SrNiAuCd (R3m) (+4.5% biaxial strain in the (11-20) plane) was studied in SevenNet-l3i5 (machine-learned potential), where its average volume per atom equals 25.2 Å³/atom. Within PET-OMAD-S (machine-learned potential), W2Al2S3O5 (P1) is found to have an average volume per atom of 13.0 Å³/atom. AlBr$_{2}$I (P$\bar{1}$) (at 2 GPa) was studied in HSE06+D3(BJ), where its average volume per atom equals 29.7 Å³/atom. WAl$_{2}$ (Cmcm) (at 6 GPa) was studied in HSE, where its average volume per atom equals 14.5 Å³/atom. As measured, MgSiO3 (R-3) has a volume of 8.75 Å³/atom (diffraction). Within r²SCAN, magnesium metasilicate ilmenite is found to have an average volume per atom of 8.8 Å³/atom. Within SG4, In$_{2}$Ga$_{2}$AsSb$_{3}$ (Pmm2) (-1% biaxial strain in the (100) plane) is found to have an average volume per atom of 29.5 Å³/atom. Within optB88-vdW, SnPtS$_{2}$Te$_{2}$ (P2/m) is found to have an average volume per atom of 26.5 Å³/atom. Within GGA-PBEsol, Pb$_{4}$S$_{2}$SeTe (P4mm) is found to have an average volume per atom of 28.6 Å³/atom. Ti$_{3}$Sn (Pm$\bar{3}$m) was studied in r²SCAN, where its average volume per atom equals 17.9 Å³/atom. CoPt2Pd (P4/mmm) was studied in LDA, where its average volume per atom equals 13.6 Å³/atom. Cu$_{2}$MgSiS$_{2}$Te$_{2}$ (Fmm2) was studied in r²SCAN, where its average volume per atom equals 22.7 Å³/atom. Within r2SCAN+SOC, MgHgC$_{4}$N$_{4}$S$_{4}$ (I$\bar{4}$) is found to have an average volume per atom of 20.4 Å³/atom. As measured, LiGaGe (P63mc) has a volume of 17.07 Å³/atom (diffraction). Within SevenNet-0 (machine-learned potential), LiGaGe (F$\bar{4}$3m) is found to have an average volume per atom of 18.2 Å³/atom. MgCdO$_{2}$ (R3m) (at 4 GPa) was studied in GGA-PBEsol, where its average volume per atom equals 13.5 Å³/atom. TaAu$_{3}$Al$_{2}$ (P4/mmm) was studied in SevenNet-0 (machine-learned potential), where its average volume per atom equals 17.2 Å³/atom. Ba$_{8}$Ni$_{3}$Pt (R$\bar{3}$m) was studied in HISS, where its average volume per atom equals 44.9 Å³/atom. In the lab, unstrained AgInSe2 (I-42d) shows a volume of 27.27 Å³/atom (diffraction). chalcopyrite silver indium selenide (I$\bar{4}$2d) (-1.5% uniaxial strain along [110]) was studied in GAM, where its average volume per atom equals 30.8 Å³/atom. Ga$_{3}$BNSb$_{3}$ (Amm2) was studied in PET-OMAD-S (machine-learned potential), where its average volume per atom equals 20.8 Å³/atom. VFeP (P6$_{3}$/mmc) was studied in LDA, where its average volume per atom equals 10.8 Å³/atom. Experiment gives unstrained Bi2Ti4O11 (C2/m) a volume of 12.24 Å³/atom (diffraction). bismuth tetratitanate (C2/m) (+0.5% uniaxial strain along [010]) was studied in r²SCAN, where its average volume per atom equals 12.2 Å³/atom. In experiments on ZnTe (F-43m), the volume is 28.08 Å³/atom (diffraction). Within rev-vdW-DF2, cubic zinc telluride is found to have an average volume per atom of 28.9 Å³/atom. In experiments on CsPbBr3 (Pnma), the volume is 39.83 Å³/atom (diffraction). orthorhombic cesium lead bromide was studied in MACE-MPA-0 (machine-learned potential), where its average volume per atom equals 40.8 Å³/atom. Within PET-OMat-S (machine-learned potential), Sc$_{3}$Zn$_{2}$Ga (P$\bar{3}$m1) (+1.6% biaxial strain in the (0001) plane) is found to have an average volume per atom of 19.4 Å³/atom. Fr$_{2}$ZnF$_{5}$ (P4/mmm) (-1% uniaxial strain along [110]) was studied in PET-MAD-S 1.6 (machine-learned potential), where its average volume per atom equals 20.4 Å³/atom.